Simulation summary

When IrAg2Cu3 (space group P2/m, no. 10) is calculated with PBEsol, the compression modulus is 175 GPa. We ran r2SCAN on Mn5Os (space group Cmmm, no. 65) (remark: doubtful: it relaxed to a cell whose proportions differ from the given one's by over 8%) and found that its compression modulus is 117 GPa. We ran PET-OMat-S (machine-learned potential) on CoPdGe2Si2 (space group R-3m, no. 166) and found that its enthalpy of formation is -0.25 eV atom⁻¹. We ran PBEsol on Ba2CaPbSe4 (space group P2/m, no. 10) (same cell size and shape as Ba2CaPbTe4) and found that its lowest zone-centre optic mode frequency (negative when imaginary) is -29.82 cm⁻¹, its orientationally averaged electronic relative permittivity εr,∞ is 6.645 and its isotropically averaged refractive index n(λ → ∞) is 2.578. When Cu2ZnSnS4 (space group I-42m, no. 121) is calculated with r2SCAN, the volume is 19.8 Å3/atom. In the lab, Cu2ZnSnS4 (I-4) shows a volume of 20.02 Å³/atom (293 K, diffraction). When GaAl2N3 (space group Imm2, no. 44) is calculated with r2SCAN (remark: without LO-TO splitting), the highest Γ-point phonon frequency is 734 cm⁻¹. When In5Sn (space group Cmmm, no. 65) is calculated with SOGGA, the enthalpy of formation is -0.02 eV atom⁻¹. We ran SevenNet-l3i5 (machine-learned potential) on ordered Mg0.25Zn1.75SO (space group Cm, no. 8) and found that its Voigt–Reuss–Hill shear modulus is 29.99 GPa, its Hill-averaged Young's modulus is 80.73 GPa, its ω_max(Γ) of the simulation cell is 511.7 cm⁻¹, its alloy formation enthalpy from the P3m1 parent compounds MgZn7O8 and MgZn7S8 is 82.16 meV per atom, its Poisson's ratio (Voigt–Reuss–Hill average) is 0.346 and its longitudinal acoustic velocity (polycrystalline average) is 5.392 km/s. We ran mBEEF on VHf2NbC4 (space group Pmmm, no. 47) and found that its calculated energy gap is 0.00 eV. We ran r2SCAN on Pt5Au (space group P4/mmm) (at 15 GPa) and found that its calculated energy gap is 0.00 eV. When InGa2B2Sb5 (space group R3m, no. 160) is calculated with HSE12s (remark: doubtful), the calculated energy gap is 0.26 eV. When CuIr3 (space group Cmmm, no. 65) (uniaxial strain ε = -2.4% along [100]) is calculated with PBEsol, the cell length a is 5.186 angstrom, the lattice constant b is 7.757 angstrom, the lattice constant c is 2.676 angstrom, the ρ_calc is 19.75 g/cc, the mean nearest-neighbor separation is 2.593 angstrom and the shortest Cu–neighbor distance in the first coordination shell is 2.593 angstrom.